First-principles data

Crystal & Symmetry & System & lab value & Functional & Mean atomic volume [Å^3/atom] \\
\hline
MnLu6Te2 & P-62m, No. 189 & - & - & DFT-r2SCAN & 25.3 \\
CsPd2F6 & Imma & - & - & DFT-r2SCAN & 17.5 \\
Ca2FeC2N2 & C2/m, No. 12 & - & - & DFT-r2SCAN & 14.5 \\
WMgCa2O6 & I4/m, No. 87 & - & WMgCa2O6 (P21/c): volume 11.60 Å³/atom (293 K, diffraction) & DFT-r2SCAN & 11.6 \\
Be2AgC & P-3m1, No. 164 & - & - & DFT-r2SCAN & 10.0 \\
Ni2MgC & P4/mmm, No. 123 & - & - & DFT-r2SCAN & 13.1 \\
TiBaF6 & R-3m, No. 166 & - & - & DFT-HSE06 & 14.6 \\
Rh7Sc4Ge6 & Im-3m, No. 229 & - & - & DFT-PBE & 16.1 \\
CrCoCsF6 & C2/m, No. 12 & - & - & r2SCAN+U & 15.5 \\
Cs2NiPdF6 & P4/mmm & - & - & r2SCAN+U & 15.7 \\
LaY3 & Pm-3m & no spin & - & DFT-r2SCAN & 34.4 \\
TlAg3Cs2P2 & R3m, No. 160 & - & - & r2SCAN+rVV10 & 28.2 \\
LiCd(OH)3 & R3c & - & - & r2SCAN+D4 & 8.6 \\
PbVO3 & P4mm & - & volume 13.53 Å³/atom (300 K, diffraction) & r2SCAN+rVV10 & 13.2 \\
OsCsTeO6 & P2/c, No. 13 & - & - & r2SCAN+rVV10 & 14.6 \\
CoFeAs & Pnma, No. 62 & - & - & DFT-PBE & 12.3 \\
TmHCl2 & P63/mmc & - & - & optB86b-vdW & 18.7 \\
NiErGe2 & Immm, No. 71 & - & volume 17.06 Å³/atom (293 K, diffraction) & DFT-PBE & 17.6 \\
UTh2O6 & P-3m1, No. 164 & - & - & r2SCAN+U & 14.3 \\
Sr3Ga2P4 & C2/c & - & - & r2SCAN+rVV10 & 24.6 \\
Be2PO2F5 & C2, No. 5 & - & - & DFT-PBE & 25.8 \\
Be(BH4)H & I212121 & - & - & DFT-PBE & 8.9 \\
trigonal K2GeF6 & - & - & volume 14.13 Å³/atom (diffraction) & r2SCAN0 & 13.8 \\
BP2 & Cmc2_1, No. 36 & - & - & r2SCAN+rVV10 & 14.4 \\
PdFr2Cl4 & I4/mmm, No. 139 & - & - & HSEsol & 38.6 \\
2H-MoTe2 & P6_3/mmc, No. 194 & - & volume 24.96 Å³/atom (diffraction) & rev-vdW-DF2 & 25.4 \\
YF3 & P-3m1, No. 164 & - & YF3 (Pnma): volume 11.95 Å³/atom (diffraction) & DFT-HSE06 & 14.7 \\
OsYbB4 & Cmmm, No. 65 & - & - & DFT-r2SCAN & 10.0 \\
Be4SiN4 & Pmma, No. 51 & - & - & DFT-PBE & 7.5 \\
VCrO3F & Amm2, No. 38 & - & - & PBE+U & 10.9 \\
Y2TlCl7 & P1, No. 1 & - & - & DFT-HSE06 & 30.5 \\
HgNa2F6 & Fm-3m, No. 225 & - & - & DFT-r2SCAN & 14.5 \\